DFT results

| formula | space group | case | theory | remark | theoretical energy band gap [eV] | lab value |
|---|---|---|---|---|---|---|
| tetragonal Rb2HgO2 | I4/mmm | -1% biaxial strain in the (110) plane | HSE06@PBE | - | 3.65 | - |
| monoclinic BaSr2CaS4 | P2/m | - | r2SCAN0 | - | 4.22 | - |
| cubic ScPdPtZn | F-43m | - | DFT-LDA | - | 0.00 | - |
| trigonal AgI | P-3m1 | - | RS-DDH | - | 3.12 | AgI (cubic): band gap = 2.8 eV |
| Sr2AlTaO6 | P4/mmm | - | DFT (PBEsol) | - | 1.03 | - |
| tetragonal Be2SSe | P-4m2 | - | DFT (r2SCAN) | - | 2.98 | - |
| orthorhombic CoCuAg8 | Cmmm | on the lattice of CoCuPt8 | hybrid DFT (HSE06) | - | 0.00 | - |
| Co2FeAl | Fm-3m | +1.5% uniaxial strain along [111], other dimensions held | DFT (r2SCAN) | - | 0.00 | - |
| monoclinic ZrTaTiSi6 | P2 | - | HISS+SOC | - | 0.00 | - |
| monoclinic Sc4SbTe4 | C2/m | -1% uniaxial strain along [001] | hybrid DFT (HSE06) | - | 0.00 | - |
| monoclinic AgIrCuAl3 | P2/m | - | hybrid DFT (HSE06) | - | 0.00 | - |
| tetragonal InBN2 | P-4m2 | -0.75% biaxial strain in the (110) plane | DFT (r2SCAN) | - | 1.15 | - |
| hexagonal Ni3In2Au | P6/mmm | - | hybrid DFT (HSE06) | - | 0.00 | - |
| rhombohedral MgCN2 | R-3m | -0.5% uniaxial strain along [0001] | hybrid DFT (HSE06) | - | 5.18 | - |
| orthorhombic CsAlSe2 | Ama2 | - | RS-DDH | - | 4.66 | - |
| orthorhombic MgHgTe2 | Pmn21 | - | r2SCAN-L | - | 0.67 | - |
| rhombohedral InGa2AlO6 | R-3 | at 5 GPa | HSEsol | - | 4.50 | - |
| cubic CmNi2 | Fd-3m | - | hybrid DFT (HSE06) | - | 0.00 | - |
| hexagonal Ru5Ni | P-6m2 | at 5 GPa | DFT (r2SCAN) | - | 0.00 | - |
| tetragonal ZnSnP2 | P-4m2 | +1.6% biaxial strain in the (001) plane | LDA (VWN) | - | 0.33 | unstrained ZnSnP2 (I-42d): band gap = 1.67 eV (295 K, band-to-band photoluminescence) |
| orthorhombic AgScSnS4 | Imma | - | hybrid DFT (HSE06) | - | 0.91 | - |
| orthorhombic MnGa | Cmcm | +3.6% shear strain between [100] and [010] | hybrid DFT (HSE06) | - | 0.00 | - |
| orthorhombic KAlSeTe | I212121 | +2.4% uniaxial strain along [010] | DFT-LDA | - | 2.27 | - |
| tetragonal MgCo2B2 | I4/mmm | - | PBEsol+DMFT | - | 0.00 | - |
| monoclinic Cu2CrInO4 | C2/m | - | PBEsol+SOC | not the ground state | 0.57 | - |
| Cs2KLaCl6 | Fm-3m | - | optB88-vdW | - | 5.03 | - |
| trigonal Hf3S3SeTe2 | P31m | - | vdW-DF3-opt2 | - | 0.00 | - |
| hexagonal La2Zn2GeSn | P-6m2 | - | HISS | - | 0.00 | - |
| Mo7Ag | P4/mmm | - | hybrid DFT (HSE06) | - | 0.00 | - |
| orthorhombic BaSrBeAs2 | Cmc21 | - | DFT (r2SCAN) | doubtful: the gap is so narrow that the bands may be crossed or inverted | 0.04 | - |
| VNO | I41md | on the lattice of NbNO | hybrid DFT (HSE06) | - | 1.52 | - |
| ZnLaNi2As2 | P-3m1 | - | hybrid DFT (HSE06) | - | 0.00 | - |